Ti3SnS8, sheet
functional: r2SCAN
remark: doubtful: it includes the strain energy of another functional's geometry
formation energy from the elements: -1.18 eV per atom

rhombohedral TiZrS4 (R-3m), external pressure of 10 GPa
functional: PBEsol
V/N: 15.8 Å³ per atom

tetragonal SnO2 (stannic oxide) (I4/m), +1.6% axial strain in the [001] direction
functional: vdW-DF-cx
m_e*: 0.28 m₀
measured: unstrained SnO2 (P42/mnm): electron mass 0.3 m_e (density-of-states)

trigonal Sn2GeSeTe2 (P-3m1)
functional: PBE
V/N: 29.2 Å³ per atom

orthorhombic Mg5SSe2Te2 (Imm2)
functional: LDA
calculated smallest direct gap: 1.859 eV

D022 tantalum trialuminide
functional: EAM (force field)
C11: 115.9 GPa
C12: 156.6 GPa
C13: 92.44 GPa
C33: 110.4 GPa
C44: 33.23 GPa

cubic lithium iodide
functional: MACE-MPA-0 (machine-learned potential)
bulk elastic modulus: 19 GPa
measured: bulk modulus 17.3 GPa (ultrasonic)

rhombohedral CaNiO2 (R-3m)
functional: rigid-ion Morse (force field)
remark: doubtful: it relaxed to a cell whose proportions differ from the given one's by over 8%
Voigt–Reuss–Hill shear modulus: 71.99 GPa
Young's modulus (Voigt–Reuss–Hill average): 185.4 GPa
C11: 217.1 GPa
C12: 107.4 GPa
C13: 99.53 GPa
C33: 264.2 GPa

B2 MgAg (Pm-3m), +1.5% equibiaxial strain in (111)
functional: PBEsol
V/N: 18.1 Å³ per atom
measured: unstrained MgAg (Pm-3m): volume 18.16 Å³/atom (diffraction)

monoclinic Ge3SnO8 (C2/m)
functional: rigid-ion Morse (force field)
V/N: 10.0 Å³ per atom

trigonal Sn2PtS4Se2 (P3m1), external pressure of 1 GPa
functional: LDA
V/N: 20.4 Å³ per atom

tetragonal Ti3Pt2NiGe3 (I-4m2), +1.2% equibiaxial strain in (001)
functional: r2SCAN
strain energy E_s: 2.940 meV/atom
mean in-plane stress (negative in compression): 2.451 GPa

CsCl-type rubidium chloride, +1% equibiaxial strain in (110)
functional: PBEsol
V/N: 29.7 Å³ per atom
measured: unstrained RbCl (Fm-3m): volume 35.63 Å³/atom (diffraction)

monoclinic Na2MoO3 (C2/m)
functional: PET-OMat-S (machine-learned potential)
remark: doubtful: it relaxed to a cell whose proportions differ from the given one's by over 8%
V/N: 12.2 Å³ per atom

monoclinic Hf2ZrSiO8 (P2)
functional: PBE
m_e*: 0.94 m₀

WMoO6, sheet
functional: MS2
remark: doubtful
EA: 7.91 eV